Calculated properties

ordered Nb0.5Ta0.5Si (P4/mmm) / r2SCAN+rVV10 / volume per atom: 17 A^3/atom
HgGaO2 (mercury gallium oxide) (P4mm) / PBE+D3(BJ) / volume per atom: 15 A^3/atom
InBN2 (R3m) / PET-OMAD-S (machine-learned potential) / volume per atom: 10 A^3/atom
Sn3ZnO4 (tin zinc oxide) (Pmm2), biaxial ε_∥ = +3%, (001) plane / PBE+D3 / volume per atom: 19 A^3/atom
WMo3S8 (Cm) / vdW-DF-cx / volume per atom: 17 A^3/atom
ordered HgS0.6Se0.4 (I-4m2) / DFT-PBEsol / volume per atom: 27 A^3/atom
EuTiO3 (I4/mcm), +1.2% biaxial strain in the (001) plane / DFT (LDA) / volume per atom: 11 A^3/atom; vs measured: unstrained EuTiO3 (Pm-3m): volume 11.91 Å³/atom (diffraction)
Pb3SeO6 (Cmcm) / DFT (LDA) / volume per atom: 18 A^3/atom